formula  symmetry  case  functional  volume [Å³/atom]  experiment
SrAl2HfO6  R32  at 3 GPa  RPBE  10.5  -
Sn5Si3  P1  -2.4% biaxial strain in the (001) plane  revTPSS  24.7  -
IrAgCuIn  Pmmm, No. 47  biaxially strained by -1.5% in the (001) plane  DFT-PBEsol  15.1  -
zinc-blende AgBr  -  biaxially strained by +1.5% in the (001) plane  PBEsol+D3(BJ)  27.9  unstrained AgBr (Fm-3m): volume 24.07 Å³/atom (diffraction)
MoPt2Si3  Pmc2_1, No. 26  uniaxial [001] strain of -2.25%  PET-OMat-S (machine-learned potential)  14.8  unstrained MoPt2Si3 (Pmc21): volume 14.57 Å³/atom (293 K, diffraction)
MoGeSi  I4mm, No. 107  biaxially strained by +0.8% in the (001) plane  RPBE  15.1  -
L12 LiAl3  -  -  DFT-PBE  16.4  -
D022 TaAl3  -  -  PET-OMat-S (machine-learned potential)  16.0  volume 15.75 Å³/atom (293 K, diffraction)
rock-salt LaBi  -  -  PET-OMat-S (machine-learned potential)  37.0  -
TaMoSe2Te2  P-6m2  -2.4% uniaxial strain along [1-100]  optB88-vdW  24.6  -
ordered In0.75Ga0.25Te  P3m1, No. 156  -  PET-OMAD-S+D3(BJ) (machine-learned potential)  31.6  -
InGa2N3  P3m1, No. 156  -  PW91  13.4  -
SnTi2O6  C2  +1% biaxial strain in the (001) plane  DFT-PBEsol  19.2  -
WC-type MoP  -  -  BLYP  15.4  volume 14.35 Å³/atom (diffraction)
ordered InSe0.5S0.5  P-3m1, No. 164  biaxially strained by -1.5% in the (0001) plane  PBE+D3(BJ)  27.3  -
Hf3NbO8  Pm-3m, No. 221  biaxially strained by +1.5% in the (001) plane  DFT-PBEsol  10.7  -
ordered Mg0.75Zn0.25O  P4/mmm, No. 123  uniaxial [001] strain of -1.2%  DFT-PBE  9.7  -
HfSnO4  Cmmm, No. 65  biaxially strained by +0.5% in the (001) plane  DFT-r2SCAN  12.3  -
Sr2ZrTiO6  P4mm  -  SevenNet-l3i5 (machine-learned potential)  13.7  -
TiZn2  Fd-3m, No. 227  -  rev-vdW-DF2  14.9  TiZn2 (P63/mmc): volume 15.19 Å³/atom (diffraction)
Ni2PdIn3  Cmmm  +2% biaxial strain in the (001) plane  DFT-r2SCAN  18.7  -
YAl3O6  R3, No. 146  -  DFT-PBEsol  9.6  -
HfGe2NbO8  C222, No. 21  uniaxial [010] strain of -1.2%  DFT-PBE  12.8  -
Mn5Si3  P6_3/mcm, No. 193  -  DFT-PBE  11.3  volume 12.38 Å³/atom (diffraction)
ordered Hf0.6Zr0.4N  C2/m, No. 12  uniaxial [001] strain of -0.8%  DFT-PBE  11.8  -
Ti4IrCu3  P4/mmm  -  MACE-MPA-0 (machine-learned potential)  14.6  -
ordered W0.5Mo0.5N  Imm2, No. 44  uniaxial [100] strain of +0.5%  DFT-PBEsol  9.9  -
HfSi  F-43m, No. 216  -  PET-OMat-S (machine-learned potential)  27.8  HfSi (Pnma): volume 16.97 Å³/atom (diffraction)
PtNiGeSi  Pmn2_1, No. 31  -  PET-OMat-S (machine-learned potential)  14.6  -
ordered Sn0.2Si0.8C  R3m, No. 160  biaxially strained by +2% in the (10-10) plane  DFT (LDA)  11.6  -
eulytine (Bi4Si3O12)  -  -  DFT-PBE  14.9  volume 14.28 Å³/atom (diffraction)
ordered In0.5Al0.5As0.875Sb0.125  Pm, No. 6  biaxially strained by -1% in the (001) plane  DFT-PBE  26.9  -